Sn3AlN (space group Pm-3m) was studied in DFT-PBE, where its density of states N(E) averaged over approximately EF ± 0.2 eV equals 0.479 states/eV per atom.
Within DFT-PBE, BaH2Cu3V2O10 (space group C2/m) (-1% biaxial strain in the (010) plane) is found to have a density of states N(E) averaged over approximately EF ± 0.4 eV of 0.414 states/eV per atom, a strain energy per atom of 0.857 meV per atom and a mean in-plane stress (negative in compression) of -1.438 GPa.
Within PBE+D3, BInNP (space group P-6m2) (remark: without LO-TO splitting) is found to have a highest phonon wavenumber at q = 0 (without LO–TO splitting) of 723 cm⁻¹.
WMoSe2Te2 (space group P-6m2) (+1% biaxial strain in the (0001) plane) was studied in rVV10 (remark: doubtful), where its reciprocal of the direction-averaged inverse hole effective mass equals 0.977 m0.
Within rev-vdW-DF2, MgCdO2 (space group P4/mmm) (remark: doubtful) is found to have a density of states N(E) averaged over approximately EF ± 0.2 eV of 0.041 states/eV per atom.
Measurements on unstrained CaSnO3 (orthorhombic perovskite, Pnma) find a band gap of 4.4 eV. calcium stannate (space group Pm-3m) (lattice parameters set to CaTiO3 values) was studied in DFT-PBEsol, where its calculated band gap equals 3.66 eV.
Within DFT (LDA), a sheet of GeS6TaV (+6% in-plane uniaxial strain perpendicular to the shortest lattice vector) is found to have a conduction band minimum below the vacuum level of 5.70 eV.
diiron silicide (space group P6_3/mmc) (under an applied pressure of 6 GPa) was studied in DFT (LDA), where its density of states N(E) averaged over approximately EF ± 0.2 eV equals 1.287 states/eV per atom, its spin polarisation near the Fermi level equals -34.19 % and its largest atomic spin magnetic moment equals 1.621 μB.
When MnZn (Pm-3m) is measured, the volume is 14.47 Å³/atom (diffraction). B2 MnZn (space group Pm-3m) was studied in DFT-PBEsol, where its mean atomic volume equals 13.0 Å³ per atom.
Al2As3Ga4P3 (space group P3m1) (under uniaxial strain of -0.5% in the [11-20] direction) was studied in DFT-r2SCAN, where its calculated band gap equals 1.24 eV.
CaPt4Zr (space group F-43m) was studied in rSCAN, where its density of states N(E) averaged over approximately EF ± 0.2 eV equals 0.478 states/eV per atom.
Within HSE06@PBE, magnesium cyanamide (space group R-3m) is found to have a calculated minimum direct band gap of 5.777 eV.
PdScSn (space group F-43m) (lattice parameters set to ThPdSn values) was studied in DFT-r2SCAN, where its density of states N(E) averaged over approximately EF ± 0.2 eV equals 0.968 states/eV per atom and its mean Fermi speed equals 3.405 10⁵ m/s.
Within DFT-HSE06, FHK2 (space group P4/mmm) ((110) in-plane biaxial strain of +2%) is found to have a calculated minimum direct band gap of 5.245 eV.
Within DFT-PBEsol, Ge2Si3 (space group C2/m) ((001) in-plane biaxial strain of +2%) is found to have a strain energy per atom of 8.718 meV per atom and a mean in-plane stress (negative in compression) of 3.232 GPa.
Within PET-OMAD-S (machine-learned potential), CNNbTa (space group Cm) is found to have a lowest Γ-point phonon frequency excluding acoustic modes (imaginary reported as negative) of 187.9 cm⁻¹.
Within PET-MAD-S 1.6 (machine-learned potential), cesium tetrabromozincate (space group Pnma) (under uniaxial strain of +1.5% in the [010] direction) is found to have a strain energy per atom of 0.492 meV per atom and an applied uniaxial stress (σ > 0 for tension) of 0.264 GPa.
Within DFT-PBEsol, B2 AgMg (space group Pm-3m) is found to have a density of states N(E) averaged over approximately EF ± 0.2 eV of 0.288 states/eV per atom and a mean Fermi speed of 12.60 10⁵ m/s.
Within revPBE, As3Cd2I3Si2 (space group Cm) (remark: doubtful) is found to have a density of states N(E) averaged over approximately EF ± 0.2 eV of 0.193 states/eV per atom.
Within PBE+D3(BJ), InSe4V (space group P3m1) (ferromagnetic order) is found to have a mean atomic volume of 21.5 Å³ per atom.
Within PET-OMat-S (machine-learned potential), Ni3PdSi4 (space group Pm) (remark: without LO-TO splitting) is found to have a highest phonon wavenumber at q = 0 (without LO–TO splitting) of 404 cm⁻¹.
GeO4Sn2Zn (space group Cm) was studied in rev-vdW-DF2, where its D_calc equals 5.999 g/cm^3, its average distance from each atom to its closest neighbor equals 2.020 Å, its length of lattice vector a equals 4.988 Å, its b equals 4.518 Å, its c equals 10.98 Å and its β (conventional cell) equals 100.6 deg.
C3HfTa2 (space group Cmcm) was studied in DFT-PBEsol, where its mean atomic volume equals 11.3 Å³ per atom.
A sheet of SnS2 (+3% biaxial strain in its plane) was studied in DFT-r2SCAN (remark: without LO-TO splitting), where its highest phonon wavenumber at q = 0 (without LO–TO splitting) equals 339 cm⁻¹.